Computed values

Crystal	Symmetry	Case	Theory	Remark	Result	experimental value
YCrO3 (yttrium chromium oxide)	Pnma, no. 62	(001) surface plane, 10.4 Å thick film	LDA	not the ground state	electron affinity χ 3.86 eV	-
ZrGe2SiO8	C2/m	Bi substituting for Zr, 1 in 4	PBE0@PBE	doubtful	calculated largest energy gap near the Fermi level 1.733 eV	-
Ge3Si3N8	Pm, no. 6	oxygen atom occupying a nitrogen lattice site (site 8 of 8), 12.5% O-doped	PBE+D3	-	calculated largest energy gap near the Fermi level 1.238 eV; calculated energy gap between occupied and unoccupied states 0.000 eV	-
VFe2Al	Fm-3m	-	PBEsol	-	volume per atom 11.2 Å3/atom	-
W2MoGe2Si4	Fmm2	-	PBEsol	-	elastic-constant Debye temperature TD 593.6 K	-
Co5AgPd intermetallic	P21/m, no. 11	-	PBE	-	average bond length from Pd to its 12 closest atoms 2.674 Å; average bond length from Ag to its 12 closest atoms 2.687 Å	-
Fe3Al intermetallic	Fm-3m, no. 225	neutral aluminum antisite on the iron site (next to 4 Al and 4 Fe), calculated in a cell of 32 atoms	PBEsol	-	N(E) within ~0.4 eV of EF 0.949 states/eV per atom; spin polarization near the Fermi level -20.85 %; net spin magnetic moment per cell 43.31 μB; largest local magnetic moment (spin contribution) 2.356 μB	-
1T-TiSe2	-	-	LDA	-	volume per atom 20.1 Å3/atom	volume = 21.80 Å³/atom (diffraction)
hexagonal Na3Sb	P63/mmc, no. 194	(10-10) surface plane, 9.3 Å thick film	PBE	-	surface formation energy 0.60 J/m2	-
Mo2SSeTe2	P3m1, no. 156	-	HSE06	-	calculated largest energy gap near the Fermi level 0.318 eV; calculated energy gap between occupied and unoccupied states 0.318 eV	-
cubic spinel Ge3N4	-	-	PET-OMat-S+D3(BJ) (machine-learned potential)	-	volume per atom 10.0 Å3/atom	-
NbCr3C4	C2/m	(100) surface, 9.6 Å film	PBE	-	N(E) within ~0.2 eV of EF 0.674 states/eV per atom; spin polarization near the Fermi level 25.03 %; largest local magnetic moment (spin contribution) 1.498 μB	-
SrAuSi3 (strontium gold silicide)	I4mm, no. 107	germanium atom occupying a silicon lattice site (5-fold site), 1 of 15 replaced	PBEsol	-	N(E) within ~0.4 eV of EF 0.270 states/eV per atom	-
In2AlGaN4	Pm	-	LDA	-	average bond length from Ga to its 4 closest atoms 1.941 Å; average bond length from Al to its 4 closest atoms 1.902 Å	-
FeIrAl2	Fm-3m	-	PBEsol	-	unit-cell parameter a 5.846 Å; density 10.04 g/cc; average nearest-neighbor distance ⟨dNN⟩ 2.531 Å; minimum interatomic distance 2.531 Å	-
Ta3Ge4Si2	C222, no. 21	(001) surface plane, 20.0 Å thick film	PBE	-	N(E) within ~0.2 eV of EF 0.551 states/eV per atom	-
wurtzite ZnS	P63mc, no. 186	(10-10) surface plane, 10.0 Å thick film	WC	doubtful: it includes the strain energy of another functional's geometry	surface formation energy 0.54 J/m2	-
Cr2SeTe	P4mm	sheet, 1 layer	PBEsol	doubtful: it includes the strain energy of another functional's geometry	ΔHf -0.02 eV atom⁻¹	-
RbNiCl3 (rubidium nickel chloride)	P63/mmc, no. 194	-	HSE03	-	calculated largest energy gap near the Fermi level 3.700 eV; calculated energy gap between occupied and unoccupied states 3.700 eV; largest local magnetic moment (spin contribution) 1.641 μB	ordered moment = 1.5 μB (hexagonal, for Ni, 4.2 K)
Al2Te3 (aluminum telluride)	R3, no. 146	neutral tellurium vacancy (site 3 of 4), calculated in a cell of 30 atoms	r2SCAN+D3(BJ)	-	calculated energy gap between occupied and unoccupied states 0.170 eV	-
CoNiSi4	Pmmn	Cu substituting for Co, 1 in 4	PBEsol	-	ΔE_sub 2.27 eV	-
alpha-quartz GeO2	-	(0001) surface plane, 5.7 Å thick film	PBEsol	-	electron affinity χ 6.05 eV	-
MgCd2S3 (magnesium cadmium sulfide)	Pmn21, no. 31	-	PBEsol	-	volume per atom 23.9 Å3/atom	-
SiGe	Cm, no. 8	(010) surface plane, 4.0 Å slab, dangling bonds saturated with H	HSEsol	-	calculated bandgap energy 2.77 eV	Si0.5Ge0.5 (alloy, amorphous): optical gap = 1.43 eV (film, hydrogenated a-Si,Ge:H, about 50 at.% Ge, magnetron sputtered, Tauc plot)
half-Heusler PtTiGe	F-43m, no. 216	neutral germanium antisite on the platinum site, calculated in a cell of 24 atoms	LAK	-	net spin magnetic moment per cell 4 μB; largest local magnetic moment (spin contribution) 0.730 μB	-
WSi2 (tungsten silicide)	Immm, no. 71	zinc atom occupying a silicon lattice site, -0.5% (100) epitaxial strain, dopant fraction 1/18	PBEsol	-	ΔE_sub 1.25 eV	-
Ti2WMoS8	P3m1	As substituting for S (site 5 of 8), 1 in 24	PBE+D3(BJ)	-	unit-cell parameter a 3.230 Å; unit-cell edge length c 23.55 Å; average distance from the dopant site to its 3 nearest neighbors 2.553 Å; volume change per atom -0.225 %	-
TiTaC	Imma	neutral Ta interstitial, 24-atom cell	PBEsol	-	max. displacement of host atoms 0.729 Å	-
In6NP2As3	P3m1, no. 156	germanium atom occupying an arsenic lattice site (site 3 of 3), 16.7% Ge-doped	PBEsol	-	calculated energy gap between occupied and unoccupied states 0.000 eV	-
ZrHf2C2N	P3m1, no. 156	neutral carbon self-interstitial, +2.4% biaxial (0001) strain, 24-atom supercell, elemental reference states	PBEsol	doubtful: it includes the strain energy of another functional's geometry	ΔEf 3.84 eV	-
TaVN2 (tantalum vanadium nitride)	P-6m2, no. 187	-	SevenNet-0 (machine-learned potential)	-	volume per atom 10.3 Å3/atom	-
TaC	P63mc	neutral Ta vacancy (site 2 of 2), 32-atom cell	PBE	-	average outward displacement of the defect's nearest neighbors 0.222 Å; max. displacement of host atoms 0.665 Å	-